DFT results

Crystal & Symmetry & System & lab value & Method & Calculated E$_{gap}$ [eV] \\
\hline
MgVO2 & C2/m & -1% uniaxial strain along [100] & - & DFT (PBEsol) & 0.00 \\
Cs$_{2}$MoOBr$_{5}$ & I4mm, no. 107 & under biaxial strain of -1.5% in the (001) plane & - & r2SCAN meta-GGA & 1.31 \\
Ni$_{3}$Pd & I4/mmm, no. 139 & - & - & HSE06 hybrid DFT & 0.00 \\
RuCo$_{8}$ & I4/mmm, no. 139 & - & - & DFT-LDA & 0.00 \\
yttrium niobate & P2/c, no. 13 & +2.4% [100] uniaxial strain, lateral dimensions fixed & unstrained YNbO4 (C2/c): band gap 4.1 eV (powder, absorption edge and luminescence excitation) & HSE06 hybrid DFT & 5.03 \\
Au$_{3}$AgZn$_{4}$ & R$\bar{3}$m, no. 166 & +3.38% shear deformation between [0001] and [11$\bar{2}$0] & - & HSE03 & 0.00 \\
MgInAlO$_{4}$ & Imma, no. 74 & - & - & DFT (PBEsol) & 2.65 \\
Cd$_{2}$HgZn$_{3}$Se$_{6}$ & P3m1, no. 156 & constrained to the Cd$_{2}$HgZn$_{3}$S$_{6}$ lattice & - & r2SCAN meta-GGA & 1.08 \\